| Crystal | Symmetry | Case | Theory | Remark | Result | experiment |
|---|---|---|---|---|---|---|
| trigonal ordered Ga2.5Al0.5As2N | P3m1 | - | r2SCAN meta-GGA | - | density 5.198 g/cm³; mean distance to the nearest neighbour 2.191 Å; lattice constant a 3.749 Å; lattice constant c 18.45 Å; mean distance from the N site to its 4 nearest neighbours 2.145 Å | - |
| tetragonal ordered Cs0.5K0.5NaS | P4mm | - | PBEsol+D3 | - | calculated smallest direct gap 2.324 eV | - |
| cubic Pt6AgSb | Fm-3m | - | PET-OMat-S (machine-learned potential) | without LO-TO splitting | top optical phonon 189 cm-1 | - |
| fluorite-type NiSi2 | - | - | PBEsol+DMFT | - | largest lasting moment of a d shell in the paramagnet 0.000 μB; largest instantaneous moment of a d shell 0.971 μB; mass enhancement of the quasiparticles 1.061 | - |
| Cd3HgS3Te | Pmm2 | - | MN15-L | - | calculated smallest direct gap 0.497 eV | - |
| trigonal ordered In0.5Ga0.5S0.5Te0.5 | P-3m1 | - | PBEsol+D3 | - | shear modulus (Hill average) 17.73 GPa; Young's modulus (Hill average) 45.12 GPa; elastic constant C11 66.25 GPa; elastic constant C12 24.87 GPa; elastic constant C13 17.70 GPa; elastic constant C33 49.26 GPa | - |
| monoclinic ordered Zr0.5Ti0.5GeSi | C2 | - | HSE06 hybrid DFT | doubtful: it includes the strain energy of another functional's geometry | energy of formation -0.49 eV/atom | - |
| tetragonal ordered W0.5Mo0.5Ge0.75Si1.25 | P4mm | - | r2SCAN+rVV10 | - | volume 13.9 Å³/atom | - |
| tetragonal LaNi5Al2 | I4/mmm | - | DFT (PBEsol) | - | bulk modulus 132 GPa | - |
| tetragonal Pb5C4Ge | I-4m2 | biaxially strained by -0.5% in the (001) plane | TPSS | - | density of states within about 0.2 eV of the Fermi level 0.139 states/eV per atom | - |
| rhombohedral SrBi2ZrO6 | R3 | under 4 GPa | GW (G₀W₀@HSE06) | - | calculated band gap 4.42 eV | - |
| cubic V6WSn | Pm-3 | lattice parameters set to V6WGe values | DFT (PBEsol) | - | density of states within about 0.2 eV of the Fermi level 0.760 states/eV per atom | - |
| hexagonal AlZrSiN | P6_3mc | lattice parameters set to AlTiSiN values | HISS | - | calculated band gap 0.00 eV | - |
| BeZnSe2 | P-4m2 | - | PBEsol+D3(BJ) | - | calculated smallest direct gap 2.277 eV | - |
| ScAgCd2 | Fm-3m | - | HSEsol | - | density of states within about 0.2 eV of the Fermi level 0.368 states/eV per atom; mean Fermi velocity 6.900 10⁵ m/s | - |
| Al2NP | P3m1 | - | r2SCAN meta-GGA | - | lowest optical phonon at the zone centre (negative if imaginary) 71.67 cm⁻¹ | - |
| tetragonal Mn4GaC | I422 | - | DFT (PBEsol) | not the ground state; doubtful | volume 10.0 Å³/atom | - |
| orthorhombic BaLuAgSe3 | Cmcm | - | WC | - | energy of formation -1.60 eV/atom | - |
| trigonal ordered ZrS0.5Se1.25Te0.25 | P3m1 | lattice parameters set to Sn4S2Se5Te values | HSE06 hybrid DFT | - | calculated band gap 0.00 eV | - |
| tetragonal TiAuIn2 | P4/mmm | - | SevenNet-0 (machine-learned potential) | - | bulk modulus 91 GPa | - |
| rhombohedral ordered Hg0.2Cd0.8Se0.2Te0.8 | R3m | - | DFT-LDA | - | volume 32.4 Å³/atom | - |
| trigonal ZrMo2SiC4 | P3m1 | - | HSE06 hybrid DFT | without LO-TO splitting | top optical phonon 775 cm-1 | - |
| monoclinic ordered AgAlTe0.5S1.5 | C2 | - | r2SCAN meta-GGA | - | energy of formation -0.78 eV/atom | - |
| HgBe4S5 | I-4m2 | -2% uniaxial strain along [110] | r2SCAN meta-GGA | - | mean transverse strain 0.628 % | - |
| rhombohedral ScInO3 | R-3 | - | DFT (PBEsol) | - | mean electron mass 0.43 m_e | - |
| tetragonal SnSi2Ge3 | I-4m2 | ε_[001] = +1%, uniaxial | LC-ωPBE | - | calculated smallest direct gap 5.298 eV | - |
| monoclinic LaSc2F3At6 | Cm | - | HSE06+D3(BJ) | - | calculated band gap 2.15 eV | - |
| chalcopyrite AgGaS2 | - | ε_[001] = +0.75%, uniaxial | N12 | without LO-TO splitting | top optical phonon 355 cm-1 | unstrained AgGaS2 (I-42d): highest zone-centre phonon 368.3 cm⁻¹ (E(TO) mode) |
| tetragonal ordered Mg0.5Zn0.5O | P4/nmm | - | PET-OMAD-S (machine-learned potential) | - | mean lattice thermal conductivity at 300 K 9.995 W/(m K); lattice thermal conductivity across the c axis at 300 K 10.38 W/(m K); lattice thermal conductivity along the c axis at 300 K 9.221 W/(m K); mean lattice thermal conductivity at 300 K with a single isotope of each element 10.18 W/(m K) | - |
| tetragonal HgRh2NiC | P4/mmm | - | MS1 | - | volume 12.9 Å³/atom | - |
| trigonal Hf4Ga2CN | P-3m1 | lattice parameters set to Ti4Ga2CN values | SCAN+rVV10 | - | density of states within about 0.2 eV of the Fermi level 0.305 states/eV per atom | - |
| cubic PtGe2 | Fm-3m | - | HSE12s+SOC | - | lowest optical phonon at the zone centre (negative if imaginary) 168.7 cm⁻¹ | - |